First-principles data

| compound | space group | case | method | remark | result | measured |
|---|---|---|---|---|---|---|
| Cu4In3Sn | Pmm2 | -1% uniaxial strain along [100] | DFT-PBE | - | unit-cell parameter a 3.521 angstrom; cell parameter along the b axis 4.169 angstrom; cell length c 9.980 angstrom; density ρ 8.131 g/cm3; nearest-neighbor distance averaged over all atoms 2.663 angstrom; distance from tin to the closest atom in its first coordination shell 2.768 angstrom | - |
| ScInAlN3 | No. 156 | - | GW (G0W0@LDA) | - | calculated minimum direct band gap 3.534 eV | - |
| PbSiGe2 | No. 115 | - | DFT-PBE | - | calculated band gap Eg 0.00 eV | - |
| zinc-blende boron nitride | - | under uniaxial strain of +3% in the [111] direction | PBE+D4 | - | atomic volume 6.0 Å³ per atom | unstrained BN (F-43m): volume 5.91 Å³/atom (diffraction) |
| NbW2MoS8 | No. 25 | - | TPSS | - | electronic DOS in a window of about ±0.4 eV centered on the Fermi energy 0.230 states/eV per atom | - |
| Fe3TeO6 | No. 146 | - | PET-OMat-S (machine-learned potential) | without LO-TO splitting | maximum zone-center phonon frequency (no LO-TO splitting) 608 cm⁻¹ | - |
| HgPbSSe | No. 25 | - | WC | - | calculated minimum direct band gap 0.896 eV | - |
| BaCaRu2O6 | No. 123 | in the unit cell of BaSrRu2O6 | DFT-PBE | - | calculated band gap Eg 0.00 eV | - |
| LiCrO2 | C2/m | - | DFT-PBEsol | - | maximum site-projected spin moment 2.834 μ_B | LiCrO2 (R-3m): ordered moment 2.68 μB (for Cr, give or take 0.13) |
| L12 FeNi3 | Pm-3m | - | DFT (r2SCAN) | - | atomic volume 10.9 Å³ per atom | volume 11.14 Å³/atom (diffraction) |
| B2 FeCo | - | - | BLYP | - | total magnetic moment per atom 2.23 Bohr magnetons per atom | saturation moment per atom 2.35 μB (CsCl type (B2), atomically ordered) |
| Bi2InGaO6 | No. 187 | - | DFT-PBE | - | calculated band gap Eg 1.34 eV | - |
| O3-NaRhO2 | - | under biaxial strain of +1.5% in the (0001) plane | DFT-PBEsol | - | conduction-band effective mass 0.89 m0 | - |
| H2SeO4 | No. 19 | under uniaxial strain of -0.5% in the [010] direction | r²SCAN+D3(BJ) | - | conduction-band effective mass 0.62 m0 | - |
| Pb2ZrTiO6 | Pmm2 | - | DFT-PBE | - | reciprocal of the direction-averaged inverse hole effective mass 0.574 m0 | - |
| fluorite-type cobalt disilicide | No. 225 | under biaxial strain of -0.8% in the (001) plane | GFN1-xTB (tight binding) | - | lowest zone-center optical phonon frequency (negative if imaginary) 296.3 cm⁻¹ | - |
| Sn2CGe | No. 31 | under 1 GPa | DFT-PBEsol | - | electronic DOS in a window of about ±0.2 eV centered on the Fermi energy 0.092 states/eV per atom | - |
| rock-salt tin monotelluride | - | - | DFT-PBEsol | - | isotropic shear modulus μ (Hill approximation) 30.85 GPa; Hill Young's modulus EH 76.05 GPa; elastic stiffness constant C11 137.8 GPa; elastic stiffness constant C12 2.18 GPa; elastic stiffness constant C44 17.06 GPa; polycrystalline Poisson's ratio ν (Hill average) 0.233 | shear modulus 20.8 GPa (isotropic average of measured elastic constants), Young's modulus 51.2 GPa (ultrasonic pulse echo), C11 109.3 GPa (298 K), C12 7.5 GPa (298 K), C44 9.69 GPa (298 K), Poisson's ratio 0.267 (isotropic average of measured elastic constants) |
| wurtzite indium(III) phosphide | No. 186 | - | PBE0 | - | calculated minimum direct band gap 1.951 eV | InP (P63mc): band gap 1.42 eV (nanostructure, 300 K, photoluminescence) |
| ScIn2AlN4 | No. 8 | - | DFT-PBE | - | density ρ 5.220 g/cm3; nearest-neighbor distance averaged over all atoms 2.020 angstrom; unit-cell parameter a 12.56 angstrom; cell parameter along the b axis 3.451 angstrom; cell length c 5.959 angstrom; β (conventional cell) 118.3 deg | - |
| FePt2Ni | No. 123 | under uniaxial strain of -1.2% in the [001] direction | EAM (force field) | - | energy relative to the unstrained structure 0.270 meV atom⁻¹; uniaxial stress σ (positive in tension) -0.540 GPa | - |
| Y2Al3N5 | No. 71 | in the unit cell of Y2Sc3N5 | DFT-PBEsol | - | calculated band gap Eg 0.73 eV | - |
| BiSbTe3 | No. 8 | - | DFT (LDA) | doubtful | electronic DOS in a window of about ±0.2 eV centered on the Fermi energy 0.062 states/eV per atom | - |
| rutile SnO2 | P42/mnm | -1.2% biaxial strain in the (110) plane | r²SCAN+D3(BJ) | - | atomic volume 11.8 Å³ per atom | unstrained SnO2 (P42/mnm): volume 11.92 Å³/atom (diffraction) |
| Ga6PAs5 | No. 156 | - | PET-OMAD-S (machine-learned potential) | without LO-TO splitting | maximum zone-center phonon frequency (no LO-TO splitting) 351 cm⁻¹ | - |
| mohite (dicopper tin trisulfide) | - | under biaxial strain of -2% in the (001) plane | DFT-PBE | - | unit-cell parameter a 6.575 angstrom; cell parameter along the b axis 11.39 angstrom; cell length c 6.814 angstrom; density ρ 4.710 g/cm3; nearest-neighbor distance averaged over all atoms 2.317 angstrom; distance from tin to the closest atom in its first coordination shell 2.422 angstrom | Cu2SnS3 (Cc): a = 6.653, b = 11.537, c = 6.665 Å (single crystal, single-crystal X-ray diffraction, on the paper's own axes); unstrained Cu2SnS3 (monoclinic, Cc): density 4.708 g/cm³ (single crystal, X-ray density) |
| BeZn3Te4 | No. 6 | - | DFT-PBE | - | energy difference ΔE with respect to the Cm arrangement having 42% dissimilar-atom pairs 5.340 meV atom⁻¹ | - |
| CoPd | No. 187 | uniaxial strain ∥ [0001]: +1.5%, transverse dimensions constant | DFT-PBEsol | - | total magnetic moment per atom 1.12 Bohr magnetons per atom | unstrained CoPd (phase not stated): saturation moment per atom 1.16 μB |
| NbPI | P-6m2 | at 2 GPa | DFT (LDA) | - | electronic DOS in a window of about ±0.2 eV centered on the Fermi energy 0.536 states/eV per atom | - |
| SnSi2O6 | C2 | -2.25% biaxial strain in the (001) plane, other dimensions held | HSE06@PBE | - | calculated band gap Eg 5.24 eV | - |
| Ga2AlAs3 | P3m1 | - | GW (G0W0@PBE) | - | calculated band gap Eg 1.19 eV | - |
| Fe3SSe2 | P-3m1 | - | SevenNet-l3i5 (machine-learned potential) | - | lowest zone-center optical phonon frequency (negative if imaginary) -61.62 cm⁻¹ | - |